{"compound": "ε-Cu₃Sn", "space_group": "#63", "method": "PBE+D3", "formation energy [eV per atom]": 0.00, "experiment": "Cu3Sn (ε): formation enthalpy = -30 kJ/mol"}
{"compound": "red bronze KMo₃O₉", "space_group": "#12", "method": "HSE06+D3", "formation energy [eV per atom]": -1.92}
{"compound": "marcasite-type OsSb₂", "method": "HSEsol", "formation energy [eV per atom]": -0.18, "experiment": "formation enthalpy = -22.2 kJ/mol (powder, high-temperature direct synthesis calorimetry)"}
{"compound": "galena (PbS)", "space_group": "#225", "method": "vdW-DF2", "formation energy [eV per atom]": -0.70, "experiment": "formation enthalpy = -100.4 kJ/mol (298 K)"}
{"compound": "wolframite-type MgWO4", "space_group": "P2/c", "method": "r2SCAN+D3", "formation energy [eV per atom]": -2.67, "experiment": "formation enthalpy = -366.3 kcal/mol (298 K)"}
{"compound": "CaCl2-type Br₂Ca", "space_group": "#58", "method": "PBE0", "formation energy [eV per atom]": -2.24, "experiment": "formation enthalpy = -675 kJ/mol (298 K)"}
{"compound": "lanthanum silver antimonide LaAgSb₂", "space_group": "#129", "method": "PBE0", "formation energy [eV per atom]": -0.90}
{"compound": "zero-dimensional perovskite Br₆Cs₄Pb", "space_group": "#167", "method": "GGA-PBEsol", "formation energy [eV per atom]": -1.58}
{"compound": "CdMoO₆Te", "space_group": "#113", "method": "rev-vdW-DF2", "formation energy [eV per atom]": -1.62}
{"compound": "In₄P₆S₁₈", "space_group": "#14", "method": "SCAN", "formation energy [eV per atom]": -0.48}
{"compound": "full-Heusler Ru₂SnTi", "method": "LDA", "formation energy [eV per atom]": -0.58}
{"compound": "NdGaO3", "space_group": "Pnma", "method": "rVV10", "formation energy [eV per atom]": -2.80}